{"compound": "rock salt LiF", "method": "WC", "remark": "doubtful", "mh* (harmonic average over directions) [m₀]": 2.321}
{"compound": "antifluorite Rb2S", "space_group": "Fm-3m", "system": "at 4 GPa", "method": "DFT (LDA)", "remark": "doubtful", "mh* (harmonic average over directions) [m₀]": 1.838}
{"compound": "tetragonal ordered Mg₀.₅Hg₀.₅S", "space_group": "P4̄m2", "system": "under biaxial strain of +2% in the (001) plane", "method": "DFT-PBE", "mh* (harmonic average over directions) [m₀]": 0.356, "strain energy [meV atom⁻¹]": 2.801, "average in-plane stress (tensile positive) [GPa]": 0.910}
{"compound": "cubic ZnS", "space_group": "F4̄3m", "system": "constrained to the ZnSe lattice", "method": "DFT-PBE", "mh* (harmonic average over directions) [m₀]": 0.313, "expt.": "unstrained ZnS (zincblende, F-43m): hole mass = 0.59 m_e (300 K)"}
{"compound": "tetragonal Sc₂AlN₃", "space_group": "I4/mmm", "system": "uniaxial ε_[001] = +4.5%, ε⊥ = 0", "method": "TASK", "mh* (harmonic average over directions) [m₀]": 0.360}
{"compound": "zinc blende GaP", "space_group": "F4̄3m", "method": "DFT-PBEsol", "mh* (harmonic average over directions) [m₀]": 0.207, "modulus of rigidity (Hill average) [GPa]": 53.54, "Young's modulus (Voigt–Reuss–Hill average) [GPa]": 132.9, "elastic stiffness c11 [GPa]": 135.5, "elastic stiffness c12 [GPa]": 60.45, "expt.": "hole mass = 0.5 m_e (298 K), shear modulus = 55.3 GPa (isotropic average of measured elastic constants), Young's modulus = 140 GPa, C11 = 141.2 GPa (cubic ZnS structure), C12 = 62 GPa (zincblende, 300 K)"}
{"compound": "CaCN2", "space_group": "R-3m", "system": "+1.6% biaxial strain in the (0001) plane", "method": "DFT-r2SCAN", "mh* (harmonic average over directions) [m₀]": 0.885, "strain energy [meV atom⁻¹]": 2.158, "average in-plane stress (tensile positive) [GPa]": 1.732}
{"compound": "c-BP", "system": "under biaxial strain of +1.5% in the (110) plane", "method": "GFN1-xTB (tight binding)", "mh* (harmonic average over directions) [m₀]": 0.234, "strain energy [meV atom⁻¹]": 6.557, "average in-plane stress (tensile positive) [GPa]": 5.700}
{"compound": "zinc blende ZnO", "system": "uniaxial ε_[110] = +2.4%, ε⊥ = 0", "method": "DFT-PBEsol", "mh* (harmonic average over directions) [m₀]": 0.328, "strain energy [meV atom⁻¹]": 3.482, "uniaxial stress (tension positive) [GPa]": 5.136, "expt.": "unstrained ZnO (wurtzite, P63mc): hole mass = 0.59 m_e (single value)"}
{"compound": "rock-salt RbI", "space_group": "Fm-3m", "method": "DFT (LDA)", "mh* (harmonic average over directions) [m₀]": 0.890, "modulus of rigidity (Hill average) [GPa]": 6.28, "Young's modulus (Voigt–Reuss–Hill average) [GPa]": 16.52, "elastic stiffness c11 [GPa]": 38.00, "elastic stiffness c12 [GPa]": 3.19, "expt.": "shear modulus = 5.03 GPa (NaCl structure, polycrystal, 298 K, Voigt-Reuss-Hill average of single-crystal constants, from single-crystal elastic constants), Young's modulus = 13 GPa (polycrystal, 298 K), C11 = 25.83 GPa (NaCl structure, single crystal, 298 K, adiabatic, ultrasonic), C12 = 3.6 GPa"}
{"compound": "trigonal ZnSiN₂", "space_group": "P3m1", "system": "at 1.5 GPa", "method": "DFT (LDA)", "mh* (harmonic average over directions) [m₀]": 0.702}
{"compound": "antifluorite Na₂S", "space_group": "Fm3̄m", "method": "PBE+D3(BJ)", "remark": "doubtful", "mh* (harmonic average over directions) [m₀]": 0.988}
{"compound": "B3 AlP", "system": "at 6 GPa", "method": "DFT-PBEsol", "mh* (harmonic average over directions) [m₀]": 0.355, "modulus of rigidity (Hill average) [GPa]": 45.04, "Young's modulus (Voigt–Reuss–Hill average) [GPa]": 119.0, "elastic stiffness c11 [GPa]": 149.5, "elastic stiffness c12 [GPa]": 91.26}
{"compound": "rutile GeO₂", "space_group": "P4₂/mnm", "system": "at 12 GPa", "method": "PBE+D3", "mh* (harmonic average over directions) [m₀]": 1.280}
{"compound": "zinc blende InP", "system": "+2.4% [111] uniaxial strain", "method": "PBE+D3(BJ)", "mh* (harmonic average over directions) [m₀]": 0.107, "expt.": "unstrained InP (F-43m): hole mass = 0.64 m_e (density-of-states)"}
{"compound": "tetragonal ordered Ga₀.₂₅Al₀.₇₅N", "space_group": "I4̄2m", "method": "WC", "remark": "doubtful", "mh* (harmonic average over directions) [m₀]": 0.605}
{"compound": "T2-MgAl₂C₂", "system": "under biaxial strain of +1.6% in the (112̄0) plane", "method": "DFT-PBEsol", "remark": "doubtful", "mh* (harmonic average over directions) [m₀]": 0.612}
{"compound": "spinel Mg₂GeO₄", "system": "under biaxial strain of +0.75% in the (001) plane", "method": "DFT-r2SCAN", "mh* (harmonic average over directions) [m₀]": 0.960}
{"compound": "hexagonal LiBaAs", "space_group": "P6̄m2", "system": "at 1 GPa", "method": "DFT (LDA)", "mh* (harmonic average over directions) [m₀]": 0.129}
{"compound": "trigonal ordered Ge₀.₂₅Si₀.₇₅", "space_group": "P3m1", "method": "SCAN", "mh* (harmonic average over directions) [m₀]": 0.218}
{"compound": "tetragonal ordered Ge₀.₅Si₀.₅O₂", "space_group": "I4̄", "method": "DFT-PBEsol", "remark": "doubtful", "mh* (harmonic average over directions) [m₀]": 5.428}
{"compound": "rhombohedral AlBNAs", "space_group": "R3m", "method": "DFT-PBEsol", "remark": "doubtful: the gap is so narrow that the bands may be inverted", "mh* (harmonic average over directions) [m₀]": 0.308}
{"compound": "zinc blende BAs", "system": "under biaxial strain of +1% in the (001) plane", "method": "GLLB-SC", "mh* (harmonic average over directions) [m₀]": 0.224}
{"compound": "rock salt BaS", "system": "under biaxial strain of -2% in the (001) plane", "method": "DFT-PBE", "mh* (harmonic average over directions) [m₀]": 0.556, "strain energy [meV atom⁻¹]": 9.276, "average in-plane stress (tensile positive) [GPa]": -2.304}